tetragonal ScLaTe(100) in P4/nmm, 4.4 Å thick layer / GGA-PBE / calculated E_gap 0.00 eV
tetragonal RbCsBr2 in P4/mmm / PBE0@PBE / calculated E_gap 5.97 eV
hexagonal rubidium carbonate(10-11) in P63/mcm, 6.1 Å thick layer / PBE0@PBE / calculated E_gap 4.48 eV
tetragonal InSc2YN4 in I-4m2 / HSE / calculated E_gap 1.78 eV
tetragonal AlSc2N3(001) in I4/mmm, 19.6 Å thick layer / GGA-PBE / calculated E_gap 0.17 eV
orthorhombic SnGeS2 in Pmc21, 2D form, 1 layer thick / PBE0@PBE / calculated E_gap 2.69 eV
SnHfS4, (110)-cut slab, approximately 8 Å thick, {100} in cubic notation, with tellurium replacing the outermost sulfur / HSE06@PBE / calculated E_gap 1.06 eV
monoclinic Ni6Co(100) in C2/m, 9.9 Å thick layer / GGA-PBEsol / calculated E_gap 0.00 eV
orthorhombic tantala in Cmmm / GGA-PBE / calculated E_gap 2.15 eV [observed: Ta2O5 (phase not stated): band gap 4.2 eV (300 K)]
tetragonal TlCsClI(110) in P4mm, 10.2 Å thick layer / HSE06@PBE / calculated E_gap 3.41 eV
ScInN2, (110) film, about 9 Å thick ({100} on the underlying cubic axes), with Y for the outermost Sc / WC / calculated E_gap 0.00 eV
ZrTiS6 in Pm / DFT-LDA / calculated E_gap 0.42 eV
NaBiS2 in Fdd2, (100) surface, 10.2 Å film / PBE+D3(BJ) / calculated E_gap 1.02 eV [observed: NaBiS2 (alloy, Fm-3m): band gap 1.4 eV (nanostructure, optical absorption)]
orthorhombic VTiSi4 in F222 / DFT-LDA / calculated E_gap 0.00 eV
AlGaO3, (100)-cut slab, ~12 Å thick, indexed on the ordered crystal's axes, outermost Al replaced by In / HSE06@PBE / calculated E_gap 3.82 eV
orthorhombic Mg2K2SbAs in Imma / HSE / calculated E_gap 2.02 eV
hexagonal tungsten disulfide in P63/mmc, 2D form, 5L / HSE06@PBE / calculated E_gap 1.46 eV [observed: WS2 (2H monolayer, P63/mmc): optical gap 2.02 eV (monolayer, film, 80 K, photoluminescence)]
zinc-blende tin carbide / GGA-PBE / calculated E_gap 0.65 eV
rock-salt thallium(I) iodide(110), 7.6 Å thick layer / PBE0@PBE / calculated E_gap 3.30 eV [observed: bulk TlI (Cmcm): band gap 2.79 eV]
orthorhombic NiPtGeSi(100) in Pmn21, 5.3 Å thick layer / GGA-PBEsol / calculated E_gap 0.00 eV
monoclinic Al2In2P3As in Pm / HSE06@PBE / calculated E_gap 1.70 eV
trigonal Ga3InAl2AsN5 in P3 / GGA-PBEsol / calculated E_gap 1.31 eV
monoclinic SnGeSi(010) in Cm, 4.2 Å thick hydrogen-passivated film / HSE / calculated E_gap 2.55 eV
orthorhombic ZnGeN2 in Pna21, (010) surface, 16.2 Å film / HSE06@PBE / calculated E_gap 2.84 eV [observed: bulk ZnGeN2 (Pna21): band gap 3.2 eV]